DFT results

Mo3TaS7Se (P3m1, No. 156), As atom occupying a Se lattice site, 1 in 4 by r²SCAN+D3(BJ) -> substitution energy 1.62 eV
Ni3Sn-type InTi3, Bi atom occupying an In lattice site, 1 in 6 by r2SCAN -> lattice constant a 5.912 angstrom, cell length c 4.775 angstrom, mean dopant-site bond length (CN = 12) 2.973 angstrom, volumetric strain based on volume per atom 0.492 %
RhP3 (Im-3), Fe substituting for Rh, 1 in 8 by OFR2 -> near-Fermi-level density of states (DOS, window half-width ≈ 0.4 eV) 0.149 states/eV per atom
Sc-Fe-Ga compound ScFe5Ga7 (Imm2, No. 44), neutral Fe-on-Ga antisite (next to 5 Fe, 5 Ga and 2 Sc), 26-atom cell by HSE06 -> near-Fermi-level density of states (DOS, window half-width ≈ 0.4 eV) 0.304 states/eV per atom, spin polarisation of the electronic states near the Fermi level -19.14 %, net spin magnetisation per cell 28.29 μB, maximum local spin moment 3.073 μB
V2O5 (divanadium pentoxide) (P21/c, No. 14) by r²SCAN+rVV10 -> calculated minimum direct energy gap 2.388 eV; vs expt.: V2O5 (Pmmn): smallest direct gap 2.3 eV (powder, diffuse reflectance)
α-molybdenum diboride (P6/mmm, No. 191), Nb atom occupying a Mo lattice site, 12.5% Nb by PBEsol -> near-Fermi-level density of states (DOS, window half-width ≈ 0.4 eV) 0.472 states/eV per atom
Ba3Ag5 (Cmcm), (010) surface, 11.6 Å film by PBEsol -> work function φ 2.17 eV
Al4CO4 (aluminium tetraoxycarbide) (Cmc21, No. 36), H atom occupying an O lattice site (site 2 of 3), 1 in 16 by DD-r²SCANH -> calculated max. energy gap near E_F 4.501 eV, calculated ε(lowest unoccupied) − ε(highest occupied) 1.764 eV, net spin magnetisation per cell 1 μB, maximum local spin moment 0.090 μB
Zr-Ir-In compound ZrIr2In (I4/mmm, No. 139), (100) facet, 8.6 Å film by r2SCAN -> surface energy 2.02 J m-2
HfS3 (P21/m), Ge substituting for S (site 3 of 3), 1 in 24 by HSE06+D3(BJ) (remark: doubtful) -> calculated max. energy gap near E_F 0.601 eV; vs expt.: undoped HfS3 (ZrSe3 type, P21/m): optical gap 2.8 eV (optical absorption)
Ba3Zn4Ge2 (barium zinc germanide) (C2/m, No. 12), (010) facet, 4.4 Å film by PBEsol -> surface energy 0.73 J m-2
Li2SiF6 (lithium silicofluoride) (P321, No. 150) by PBEsol -> formation enthalpy -3.17 eV/atom; vs expt.: formation enthalpy -2880 kJ/mol (298.15 K)
Ni-Fe compound Ni3Fe (P63/mmc, No. 194), Al atom occupying a Fe lattice site, 1 in 6 by PBEsol -> near-Fermi-level density of states (DOS, window half-width ≈ 0.4 eV) 0.834 states/eV per atom, spin polarisation of the electronic states near the Fermi level -46.92 %, net spin magnetisation per cell 23.78 μB, maximum local spin moment 2.801 μB
GaAl3As4 (gallium aluminum arsenide) (R3m, No. 160), neutral vacancy on the Al sublattice (site 2 of 6), 48-atom cell, from the pure elements by PBEsol+D3 (remark: doubtful: it includes the strain energy of another functional's geometry) -> defect formation energy 3.99 eV
Mg-In compound Mg8In3 (C2/m, No. 12) by MACE-MPA-0 (machine-learned potential) -> volume per atom 23.1 Å³/atom
Li2MoOF5 (Cm), neutral Cu interstitial, 27-atom cell by revM11 (remark: doubtful) -> calculated max. energy gap near E_F 6.719 eV
Sc5SiSe4 (100) (I4/m, No. 87), 17.1 Å film by PBEsol -> near-Fermi-level density of states (DOS, window half-width ≈ 0.2 eV) 0.464 states/eV per atom
MgCN2 (magnesium carbodiimide) (R-3m, No. 166) by HSE06 -> calculated energy gap 5.09 eV
MnBiO4 (manganese bismuth oxide) (Cmmm, No. 65), (010) facet, 13.5 Å film by HSE06 -> work function φ 6.04 eV
AgMnInTe3 (silver manganese indium telluride) (P1, No. 1), neutral vacancy on the Ag sublattice, 36-atom cell, from the pure elements by PET-OMat-S (machine-learned potential) -> defect formation energy 0.44 eV
Tb2O3 (P-3m1), (0001) surface, 5.8 Å film by PBEsol -> magnetic moment per atom 2.40 μ_B/atom
AgCuIn4 (Cccm), Pd substituting for Cu, 1 in 6 by HSE06 (remark: doubtful) -> near-Fermi-level density of states (DOS, window half-width ≈ 0.4 eV) 0.317 states/eV per atom
ZnCaSi2N4 (I-4, No. 82) by N12 -> volume per atom 11.0 Å³/atom
AlGa2BAs4 (010) (Cm, No. 8), 9.6 Å film by r²SCAN+rVV10 -> calculated energy gap 0.87 eV